DFT results

Within DD-r2SCANH, BN (space group Fmm2) is found to have a calculated band gap of 5.87 eV. In experiments on BN (hexagonal, P63/mmc), the band gap is 6.4 eV (approximate).

ordered In0.25Al0.75N (space group Cm) was studied in DD-RSH-CAM with spin-orbit coupling, where its calculated band gap equals 4.10 eV.

the barium gadolinium silver telluride BaGdAgTe3 (space group Cmcm) was studied in r²SCAN, where its calculated band gap equals 1.16 eV.

wurtzite-stannite Cu2HgSiS4 was studied in r2SCAN+rVV10, where its calculated band gap equals 0.75 eV.

Within G0W0 with spin-orbit coupling, La3SnO6 (space group R-3) is found to have a calculated band gap of 3.99 eV.

Within HSE, the scandium telluride Sc2Te3 (space group Fddd) is found to have a calculated band gap of 0.60 eV.

Within r2SCANh, Ge8Si15CS48 (space group P1) is found to have a calculated band gap of 2.68 eV.

Within HSE, CaGeN2 (space group Pbca) is found to have a calculated band gap of 4.01 eV.

Within HSE, beta-Gd2Mo3O12 (space group P-421m) is found to have a calculated band gap of 5.09 eV.

Ba24Cr7O44(SO4) (space group Cm) was studied in HSE, where its calculated band gap equals 1.86 eV.

Within r²SCAN, Hf32C16O (space group R-3m) (treated as non-magnetic) is found to have a calculated band gap of 0.00 eV.

Within HSE, Ag2MgGeTe4 (space group I-42m) is found to have a calculated band gap of 0.80 eV.

Within HSE, Sm2Se2S (space group Pnma) (remark: 4f levels left out) is found to have a calculated band gap of 1.07 eV.

Within r²SCAN, the lithium molybdenum oxide Li12Mo5O17 (space group P-1) is found to have a calculated band gap of 0.42 eV.

Within HSE, Ba4Ga6O13 (space group Iba2) is found to have a calculated band gap of 4.49 eV.

CsIn3O5 (space group Pnma) was studied in HSE, where its calculated band gap equals 3.07 eV.

Within DD-RSH-CAM with spin-orbit coupling, beta-TaON (space group P21/c) is found to have a calculated band gap of 3.33 eV. Measurements on it find a band gap of 2.5 eV (approximate value).

the yttrium aluminum nitride Y4Al2N (space group I4/mmm) was studied in r2SCAN+rVV10, where its calculated band gap equals 0.00 eV.

SrBiSbO6 (space group P312) was studied in HSE, where its calculated band gap equals 3.31 eV.

Within r2SCAN+rVV10, the strontium zinc tin selenide SrZnSnSe4 (space group Fdd2) is found to have a calculated band gap of 2.13 eV. Experiment gives SrZnSnSe4 (orthorhombic) a band gap of 2.14 eV.

the aluminum zirconium oxide Al4ZrO8 (space group C2/m) was studied in HSE, where its calculated band gap equals 5.05 eV.

intermetallic Tc3Fe9Co (space group P1) was studied in r²SCAN, where its calculated band gap equals 0.00 eV.

Bi2SeS2 (space group Pnma) was studied in rev-vdW-DF2, where its calculated band gap equals 1.15 eV.

CrO2F2 (space group P21/c) was studied in HSE, where its calculated band gap equals 4.21 eV.

BiInTeO6 (space group P321) was studied in HSE, where its calculated band gap equals 3.34 eV.

Within HSE, the strontium yttrium tantalum oxide Sr2YTaO6 (space group P21/c) is found to have a calculated band gap of 5.50 eV. When it is measured, the optical gap is 4.7 eV (at room temperature, from the onset of optical absorption).

Within HSE, the barium zirconium molybdenum oxide Ba24ZrMo7O48 (space group P1) is found to have a calculated band gap of 2.08 eV.

Within HSE, delafossite AgFeO2 (space group R-3m) is found to have a calculated band gap of 2.17 eV. Measurements on it find an optical gap of 1.82 eV (3-layer polytype, powder, diffuse reflectance).

Within HSE, the magnesium tungsten oxide Mg3WO6 (space group P21/c) is found to have a calculated band gap of 4.74 eV.

Within G0W0 with spin-orbit coupling, Ag2BeSiTe4 (space group I-4) is found to have a calculated band gap of 1.75 eV.

Within r²SCAN, Sr12Si12CO36 (space group P1) (treated as non-magnetic) is found to have a calculated band gap of 1.51 eV.

Within HSE, LiSbTeO6 (space group R3) is found to have a calculated band gap of 3.22 eV.